First-principles data

Task: estimate the HSEsol result for Cd2CaAsP (space group P2/m).
Answer: calculated energy gap 1.27 eV

Q: What does HSE06 hybrid DFT give for CuScW2O8 (space group C2/m)?
A: The calculated energy gap is 3.97 eV.

Task: estimate the DD-r²SCANH with spin-orbit coupling result for LaLiS2 (space group P3m1).
Answer: calculated energy gap 4.48 eV

Task: estimate the r²SCAN+rVV10 result for Th2LaC2 (space group P-3m1).
Answer: calculated energy gap 0.00 eV

Task: estimate the HSE06 hybrid DFT result for Al2Os3Ge3 (space group P-1).
Answer: calculated energy gap 0.65 eV

Q: What does DFT (PBE) give for PbGeF6 (space group R-3m)?
A: The calculated energy gap is 5.19 eV.

Task: estimate the DFT (PBE) result for Al2Sm2SrO7 (space group I4/mmm) (remark: 4f levels left out).
Answer: calculated energy gap 3.65 eV

Q: What does HSE06 hybrid DFT give for potassium sodium hexafluorosilicate (space group P4/nmm)?
A: The calculated energy gap is 9.47 eV.

Task: estimate the HSE06 hybrid DFT result for MoWMg6O12 (space group R-3).
Answer: calculated energy gap 4.05 eV

Q: What does HSE06 hybrid DFT give for PbHgAu4S4 (space group C2)?
A: The calculated energy gap is 1.44 eV.

Task: estimate the r²SCAN+U result for LiFeO3 (space group Fddd).
Answer: calculated energy gap 1.56 eV

Q: What does r2SCAN meta-GGA give for Cr4OS5 (space group C2)?
A: The calculated energy gap is 1.21 eV.

Task: estimate the r2SCAN meta-GGA result for Gd2PbO2 (space group I4/mmm).
Answer: calculated energy gap 0.00 eV

Task: estimate the HSE06 hybrid DFT result for HfAu2Tl2Se4 (space group P42/nnm).
Answer: calculated energy gap 1.35 eV

Q: What does r²SCAN+rVV10 give for NiBaN (space group Pnma)?
A: The calculated energy gap is 0.00 eV.

Task: estimate the r2SCAN meta-GGA result for NbTi2MgN5 (space group Cm).
Answer: calculated energy gap 1.70 eV

Q: What does HSE06 hybrid DFT give for Ag2Tl2SiS4 (space group C2/c)?
A: The calculated energy gap is 2.54 eV.

Q: What does r²SCAN+U+rVV10 give for chromium oxyhydroxide (space group P212121)?
A: The calculated energy gap is 2.84 eV.
When CrO(OH) (phase not stated) is measured, the optical gap is 3.0 eV (n-type inner layer of passive film on Cr, pH 8.5 buffer, photocurrent spectroscopy).

Q: What does HSEsol give for LuLaGe2Cl14 (space group P3)?
A: The calculated energy gap is 6.00 eV.

Q: What does r2SCAN meta-GGA give for GaPdY (space group Pnma)?
A: The calculated energy gap is 0.00 eV.

Q: What does HSE06 hybrid DFT give for InSb2S4Cl (space group C2/m)?
A: The calculated energy gap is 2.20 eV.
Experimentally, it has a band gap of 1.8 eV (UV-vis diffuse reflectance).

Q: What does HSE06 hybrid DFT give for ErSmLi2Te4 (space group R-3m) (remark: 4f levels left out)?
A: The calculated energy gap is 1.34 eV.

Q: What does HSE06 hybrid DFT give for OsBa2H6 (space group Fm-3m)?
A: The calculated energy gap is 3.12 eV.

Q: What does PBE0 give for CrAsO4 (space group I41md)?
A: The calculated energy gap is 2.97 eV.